Computed values

Q: What does HSE06+D3(BJ) give for triclinic SeO2 (selenium dioxide) (space group No. 1)?
A: The theoretical energy gap is 4.7 eV.

Task: estimate the v2-sregTM result for trigonal In3Au3Ag3Cu (space group No. 156) (in the unit cell of CuNi3Au3In3).
Answer: theoretical energy gap 0.0 eV

Q: What does PBEsol give for tetragonal AuAgPt6 (space group No. 123) (+3% biaxial strain parallel to (001), zero out-of-plane strain)?
A: The theoretical energy gap is 0.0 eV.

Q: What does r2SCAN give for Hf2Si3C5 (space group I-4m2)?
A: The theoretical energy gap is 0.0 eV.

Task: estimate the PBEsol result for monoclinic SnAl2ZnN4 (space group No. 6).
Answer: theoretical energy gap 0.8 eV

Task: estimate the MVS result for rhombohedral PuCaO4 (space group No. 166).
Answer: theoretical energy gap 0.3 eV

Task: estimate the HSE06 result for tetragonal Ga5NiLu (space group No. 123) ((001) biaxial strain, ε = +4.5%).
Answer: theoretical energy gap 0.0 eV

In experiments on unstrained Ti0.625Mo0.375 (alloy, bcc, Im-3m), the band gap is 0 eV (a metal, no gap).
Task: estimate the r2SCAN result for tetragonal Mo3Ti5 (space group No. 123) (-2.25% uniaxial deformation along [001]).
Answer: theoretical energy gap 0.0 eV

Q: What does HSE06 give for monoclinic Ag5LaSe4 (space group No. 12) (+1.6% biaxial strain parallel to (100), zero out-of-plane strain)?
A: The theoretical energy gap is 0.6 eV.

Task: estimate the PBEsol+DMFT result for orthorhombic CuCoTi (space group No. 63).
Answer: theoretical energy gap 0.0 eV

Task: estimate the WC result for rhombohedral Sn2Ni2TaY (space group No. 160).
Answer: theoretical energy gap 0.3 eV

Q: What does r2SCAN give for monoclinic TiZr4InN4 (space group No. 8)?
A: The theoretical energy gap is 0.0 eV.

Q: What does HSE06 give for tetragonal Nb2WTaSi4As4 (space group No. 107) (in the unit cell of TaWNb2Si4P4)?
A: The theoretical energy gap is 0.0 eV.

Q: What does LDA give for trigonal SnAg2STe2 (space group No. 156)?
A: The theoretical energy gap is 0.0 eV.

Q: What does HSE06 give for tetragonal GaIn2Zr3 (space group No. 123) (-0.75% uniaxial deformation along [100])?
A: The theoretical energy gap is 0.0 eV.

Task: estimate the r2SCAN result for rhombohedral Cu3Sr (space group No. 166).
Answer: theoretical energy gap 0.0 eV

In the lab, RuSi (P213) shows a band gap of 0.26 eV (electrical transport).
Task: estimate the HSE06 result for CsCl-type ruthenium monosilicide (space group No. 221).
Answer: theoretical energy gap 0.0 eV

Q: What does revTPSS give for orthorhombic B3AlSb4 (space group No. 38)?
A: The theoretical energy gap is 0.0 eV.

Task: estimate the GW (G0W0@r²SCAN) result for CS2 (space group R-3c) (at 1 GPa).
Answer: theoretical energy gap 5.3 eV

Q: What does v2-sregTM give for monoclinic GaIn3PdSr (space group No. 8) (-1.5% uniaxial deformation along [010])?
A: The theoretical energy gap is 0.0 eV.

Task: estimate the PBEsol+DMFT result for L12 CrPd3 (space group Pm-3m).
Answer: theoretical energy gap 0.0 eV

Q: What does r²SCAN+D3(BJ) give for orthorhombic Al2CuIr (space group No. 67) (-0.8% uniaxial deformation along [010])?
A: The theoretical energy gap is 0.0 eV.

Task: estimate the HSE06 result for trigonal Mg2SrAs2O8 (space group No. 147).
Answer: theoretical energy gap 5.6 eV

Task: estimate the PBEsol result for hexagonal InBi (indium bismuthide) (space group No. 187) (+2% uniaxial deformation along [0001]).
Answer: theoretical energy gap 0.0 eV